Simulation summary

Crystal; Space group; System; Functional; Remark; Result; measured
Co2Pd3Si10; I4/mmm, tetragonal; -; AM05; -; density of states within about 0.4 eV of the Fermi energy 0.261 states/eV per atom; -
NaAgCrO3; Fddd, orthorhombic; -; PBE+U; -; largest local magnetic moment (spin contribution) 2.970 μ_B; -
nitratine (NaNO3); R-3c; -; revPBE; -; calculated bandgap 3.2 eV; -
NiAuIn2; P2/m, monoclinic; -; PBEsol; -; atomic volume 19 Å³/atom; -
TiTaMo4; Amm2; +1.6% uniaxial strain along [001]; PBE; -; "d_max from Ti to its first coordination shell 3.220 angstrom; avg. transverse strain ε_T -0.516 %"; -
SbCoNi2O6; R3, rhombohedral; -; PBE+U; -; "lattice constant a 5.109 angstrom; lattice constant c 13.66 angstrom"; -
SnTiC2; R-3m, rhombohedral; at 6 GPa; r2SCAN; -; "density of states within about 0.2 eV of the Fermi energy 0.161 states/eV per atom; avg. Fermi velocity v_F 5.045 10⁵ m/s"; -
B11 ZrAg; P4/nmm; -; PBEsol; -; ΔH_f -0.2 eV/atom; -
chalcopyrite copper gallium ditelluride; -; -; LDA; -; calculated lowest direct bandgap 0.267 eV; band gap = 1.23 eV (chalcopyrite)
nevskite (bismuth monoselenide); -; (0001)-plane biaxial strain: -1.5%; r²SCAN+D3(BJ); -; calculated bandgap 0.0 eV; -
cubic lead hafnium oxide; -; under 4 GPa pressure, Pm-3m starting geometry; WC; -; calculated bandgap 2.4 eV; PbHfO3 (perovskite, Pbam) at ambient pressure: band gap = 3.4 eV (optical measurement)
MgZnGe2O6; R3; +1.6% uniaxial strain along [0001]; HSE06@PBE; -; calculated lowest direct bandgap 4.867 eV; -
TiWSi4; F222; -; PET-MAD-S 1.6 (machine-learned potential); -; atomic volume 13 Å³/atom; -
β-carborundum; -; -; r2SCAN; doubtful: it includes the strain energy of another functional's geometry; energy per atom referenced to the P63mc structure 0.22 meV per atom; -
TaGe2Sb; R3m, rhombohedral; (0001)-plane biaxial strain: +1%; r²SCAN+rVV10; -; atomic volume 21 Å³/atom; -
KScZr2O6; I-42m, tetragonal; at 4.5 GPa; rev-vdW-DF2; -; calculated lowest direct bandgap 3.409 eV; -